DFT results

PBEsol predicts that NbO7Sc2V [#8] has a volume of 13.2 Å³ per atom.
HSE06 gives Ba10LaSr [#139] a volume of 62.8 Å³ per atom.
r2SCAN gives AsB2Ga2N2Sb [#8] a volume of 13.9 Å³ per atom.
SevenNet-0 (machine-learned potential) gives AgAl2O3I [Cm] (remark: doubtful: it relaxed to a cell whose proportions differ from the given one's by over 8%) a volume of 16.7 Å³ per atom.
LDA predicts that MoTaAlC [P63mc] has a volume of 13.4 Å³ per atom.
HSE06+D3(BJ) gives GeS3Sb [#148] a volume of 22.6 Å³ per atom.
r2SCAN+D3(BJ)-ATM predicts that orthorhombic LaYO3 [Pnma] has a volume of 15.2 Å³ per atom.
r2SCAN gives Al3NP2 [#156] (-1% equibiaxial strain in (0001)) a volume of 16.6 Å³ per atom.
HSE06 predicts that Al2In4PSb5 [#156] (+3% equibiaxial strain in (0001)) has a volume of 32.9 Å³ per atom.
LDA gives Mg4SeTe3 [#115] a volume of 31.1 Å³ per atom.
MACE-MPA-0 (machine-learned potential) predicts that B6W2Y [#191] has a volume of 9.6 Å³ per atom.
MACE-MPA-0+D3(BJ) (machine-learned potential) predicts that Cl6Cs2IrNa [#225] has a volume of 27.4 Å³ per atom.
PBEsol predicts that Mg2NF [R-3m] has a volume of 11.1 Å³ per atom. When Mg2NF (I41/amd) is measured, the volume is 11.00 Å³/atom (diffraction).
r2SCAN predicts that H6RuSr2 [#225] has a volume of 12.2 Å³ per atom. In experiments on it, the volume is 12.19 Å³/atom (diffraction).
PET-OMAD-S (machine-learned potential) gives antifluorite Mg2Si ([001] axis strained uniaxially by -1.2%) a volume of 20.9 Å³ per atom. As measured, unstrained Mg2Si (Fm-3m) has a volume of 21.34 Å³/atom (diffraction).
PBEsol predicts that La4C4SO3 [Cm] has a volume of 18.4 Å³ per atom.